Simulation summary

CGeSi₂ (P3m1) (+1% biaxial strain in (0001), no Poisson relaxation) was studied in PET-OMat-S (machine-learned potential), where its ΔE vs. the undeformed cell equals 1.900 meV per atom and its average in-plane normal stress (+ tensile, − compressive) equals 1.941 GPa.
A 2D form of In₆SSe₅ was studied in HSE06@PBE (remark: doubtful), where its E_vac − E_CBM equals 4.08 eV.
In the lab, Ru (P63/mmc) shows a Debye temperature of 600 K (0 K). In the lab, Ru (hcp, P63/mmc) shows a Poisson's ratio of 0.25 (298 K, annealed), a longitudinal speed of sound of 6530 m/s (293 K) and a transverse speed of sound of 3740 m/s, or 3.74 km/s. Ru (Fm3̄m) was studied in PBE, where its elastic stiffness constant C44 equals 242.2 GPa, its ν (Hill average) equals 0.253, its longitudinal wave velocity of the polycrystalline aggregate equals 6.782 km/s, its transverse sound velocity v_t of the polycrystalline aggregate equals 3.902 km/s and its Debye temperature from elastic wave velocities equals 537.1 K.
Experimentally, Ni (Fm-3m) has a C11 of 247 GPa (fcc). fcc Ni was studied in PBE (remark: doubtful), where its elastic stiffness constant C11 equals 281.6 GPa.
Within LDA, delta-MoN (P6₃mc) is found to have an electronic density of states near the Fermi level (within about 0.4 eV) of 0.401 states/eV per atom.
CaHf₂O₆Sr (I4̄2m) was studied in PET-MAD-S 1.6 (machine-learned potential), where its volume per atom equals 13.3 Å³ per atom.
Within PET-OMat-S+D3(BJ) (machine-learned potential), BaFe2HfO6 (R3) (-2.4% biaxial strain in the (0001) plane) is found to have a ΔE vs. the undeformed cell of 14.60 meV per atom and an average in-plane normal stress (+ tensile, − compressive) of -7.949 GPa.
Within PBE, CsH₂Rb (P4/mmm) (remark: without LO-TO splitting) is found to have a highest Γ-point phonon frequency of 692 cm⁻¹.
Hf₂O₈TiZr (Cm) ((010) plane strained biaxially by -3%) was studied in SevenNet-0 (machine-learned potential), where its ΔE vs. the undeformed cell equals 25.92 meV per atom and its average in-plane normal stress (+ tensile, − compressive) equals -10.53 GPa.
Within PBEsol, AlGa₂LuSe₆ (R3) is found to have a formation energy of -0.81 eV atom⁻¹.
Within PET-OMat-S (machine-learned potential), C₃Nb₄V₂ (P3̄m1) is found to have an elastic stiffness constant C44 of 38.08 GPa, a ν (Hill average) of 0.360, a longitudinal wave velocity of the polycrystalline aggregate of 6.419 km/s, a transverse sound velocity v_t of the polycrystalline aggregate of 3.001 km/s and a Debye temperature from elastic wave velocities of 425.9 K.
In experiments on Se (P3221), the highest zone-centre phonon is 237 cm⁻¹ (trigonal selenium, single crystal, A1, Raman). t-Se was studied in PET-OMat-S (machine-learned potential) (remark: without LO-TO splitting), where its highest Γ-point phonon frequency equals 226 cm⁻¹.
Nb2CSn MAX phase (P63/mmc) was studied in PBEsol, where its formation energy equals -0.54 eV atom⁻¹.
Within PET-OMat-S (machine-learned potential), C₃GeSi₃Sn (Pm) is found to have a formation energy of 0.30 eV atom⁻¹.
Within RPBE, HfSi₄Ti₃ (P2₁/m) (P21/m ordered phase, 40% dissimilar pairs) is found to have an electronic density of states near the Fermi level (within about 0.4 eV) of 0.386 states/eV per atom.
CoFe₂Rh (Cmmm) ((100) plane strained biaxially by +1%) was studied in MACE-MPA-0 (machine-learned potential), where its ΔE vs. the undeformed cell equals 1.695 meV per atom and its average in-plane normal stress (+ tensile, − compressive) equals 2.190 GPa.
CdSSeZn (P3m1) (+3.38% [0001]/[112̄0] shear strain) was studied in PBE+D3(BJ), where its ΔE vs. the undeformed cell equals 1.350 meV per atom and its σ_shear equals 0.509 GPa.
In the lab, O2Si (C2221) shows a volume of 15.08 Å³/atom (diffraction). Within PBEsol, orthorhombic tridymite (O₂Si) (C222₁) is found to have a volume per atom of 15.3 Å³ per atom.
Experimentally, O3SrZr (Pnma) has a volume of 13.79 Å³/atom (diffraction). O₃SrZr (R3m) was studied in PBEsol, where its volume per atom equals 14.3 Å³ per atom.
HfMoN₂ (P4/mmm) was studied in PET-OMAD-S (machine-learned potential), where its elastic stiffness constant C44 equals 94.61 GPa, its ν (Hill average) equals 0.314, its longitudinal wave velocity of the polycrystalline aggregate equals 6.521 km/s, its transverse sound velocity v_t of the polycrystalline aggregate equals 3.399 km/s and its Debye temperature from elastic wave velocities equals 515.5 K.
Experiment gives Ag (P63/mmc) a volume of 17.81 Å³/atom (diffraction). hcp Ag (P63/mmc) was studied in AM05, where its volume per atom equals 16.7 Å³ per atom.
Within LDA, Mo₂S₈TaW (Pmm2) is found to have an electronic density of states near the Fermi level (within about 0.4 eV) of 0.220 states/eV per atom.
AsGa₂Sb (P3m1) was studied in PET-OMat-S+D3(BJ) (machine-learned potential), where its formation energy equals -0.16 eV atom⁻¹.
Within SCAN, Sn2Si2CGe3 (R3m) is found to have a formation energy of 0.53 eV atom⁻¹.
Within PBE, Ba₄InNbO₈ (C2/m) (+3% biaxial strain in (100), no Poisson relaxation) (remark: doubtful) is found to have an average electron effective mass of 2.16 m0.
Fe₃Mn (C2/m) (+1.5% uniaxial deformation along [100], cell otherwise fixed) was studied in MACE-MPA-0 (machine-learned potential), where its ΔE vs. the undeformed cell equals 1.978 meV per atom and its uniaxial normal stress (compression negative) equals 3.800 GPa.
Within SCAN, AgNi₂Sn (F4̄3m) is found to have a volume per atom of 14.4 Å³ per atom.
Within mBJ, MgHfO3 (I4/mcm) is found to have an average electron effective mass of 0.44 m0.
HfN₃Zr₂ (Immm) was studied in PBEsol, where its volume per atom equals 11.7 Å³ per atom.
C₂SiW (P3m1) (P3m1 ordered phase, 25% dissimilar pairs) was studied in PET-OMat-S (machine-learned potential), where its E − E(P63mc ordering) equals -74.53 meV per atom.
CrO₇Ta₂ (Cm) was studied in r²SCAN, where its maximum local spin moment equals 2.650 μB.
Experiment gives O2Sn (P42/mnm) a volume of 11.92 Å³/atom (diffraction). Within PBE, alpha-PbO2-type O₂Sn is found to have a volume per atom of 12.7 Å³ per atom.